Computed values

| formula | symmetry | case | experiment | theory | remark | computed energy gap [eV] |
|---|---|---|---|---|---|---|
| tetragonal GaCdZr4 | I422 | [110] axis strained by +2%, remaining dimensions unchanged | - | HSE06 | - | 0.00 |
| rhombohedral CuCo3Nb2 | R-3m | - | - | PBEsol+DMFT | - | 0.00 |
| Sr8RuIr3 | Pm-3m | +2% uniaxial strain along [111], other dimensions held | - | HSE06 | - | 0.00 |
| orthorhombic VNO2F6 | Cmmm | - | - | r²SCAN+D3(BJ)-ATM | - | 3.57 |
| tetragonal Ag4Mg2Sr | I4/mmm | - | - | LDA | - | 0.00 |
| tetragonal ordered MoGe0.4Si0.6 | P4/mmm | - | - | r²SCAN+rVV10 | - | 0.00 |
| chalcopyrite magnesium silicon phosphide | - | shear strain of +2.25% between the [100] and [001] directions | unstrained MgSiP2 (chalcopyrite, I-42d): band gap = 2.34 eV (UV-vis-NIR transmittance) | r2SCAN | - | 1.58 |
| AlAsO4 | I-4 | +3% biaxial strain in the (001) plane, other dimensions held | - | DD-r²SCANH | - | 9.36 |
| φ-AgIn2 | I4/mcm | - | band gap = 0 eV (C16, a metal, no gap) | HISS+SOC | - | 0.00 |
| chalcopyrite beryllium silicon nitride | - | ε_biax = +1.5% in the (100) plane | - | HSE06 | - | 4.78 |
| CuBiS2 | Pnma | -1.6% uniaxial strain along [001] | unstrained CuBiS2 (Pnma): band gap = 1.65 eV | r²SCAN+D3(BJ)-ATM | - | 0.66 |
| cubic InLaF6 | Fm-3m | - | - | HSE06 | - | 8.13 |
| B1 barium telluride | - | - | - | LDA | - | 1.34 |
| cubic FeCa4 | Pm-3m | cell parameters taken from Ca4Pt | - | HISS | - | 0.00 |
| α-tungsten | - | +0.5% uniaxial deformation along [111] | unstrained W (Im-3m): band gap = 0 eV (a metal, no gap) | r²SCAN+rVV10 | - | 0.00 |
| Li2SrPbAs2 | P-3m1 | - | - | HSE06 | - | 0.74 |
| cubic InMgSrK | F-43m | - | - | BEEF-vdW | - | 0.00 |
| monoclinic Zn3NCl2I | Pm | - | - | r²SCAN+rVV10 | - | 1.81 |
| InAl4P5 | R3m | - | - | HSE06 | - | 1.78 |
| monoclinic HgCu2SiSTe3 | Cm | - | - | r2SCAN | - | 0.24 |
| CaZrP2O8 | C2/m | - | - | HSE06 | - | 5.56 |
| HfTaTi2N4 | I4/mmm | on the lattice of HfZrTi2N4 | - | HSE06 | - | 0.00 |
| orthorhombic AlAgTi | Immm | - | - | SCAN | - | 0.00 |
| tetragonal AlNi2Mo | P4/mmm | - | - | BEEF-vdW | - | 0.00 |
| hexagonal diamond Si | P63/mmc | +0.75% biaxial strain in the (0001) plane | unstrained Si (4-layer polytype, P63/mmc): band gap = 1.2 eV (optical transmission) | SCC-DFTB (tight binding) | - | 1.17 |
| trigonal ZrAs2O6F2 | P-3m1 | - | - | optB86b-vdW | - | 3.98 |
| FrNS3 | R3m | - | - | HSE06 | doubtful: the cell may not be fully relaxed | 0.96 |
| monoclinic ZnSrNCl | Cm | - | - | PBEsol | doubtful | 1.45 |
| NbSnS2Se2 | P-3m1 | - | - | rVV10+SOC | - | 0.00 |
| SrCaAu2Zn | Imm2 | +2% uniaxial strain along [001] | - | HSE06 | - | 0.00 |
| tetragonal MnSrCs2I2Br4 | I4/mmm | - | - | r²SCAN+rVV10 | - | 3.22 |
| tetragonal silver aluminum sulfide (AgAlS2) | P-4m2 | at a pressure of 1 GPa | AgAlS2 (I-42d) at ambient pressure: band gap = 3.13 eV (single crystal, room-temperature gap) | LDA | - | 1.40 |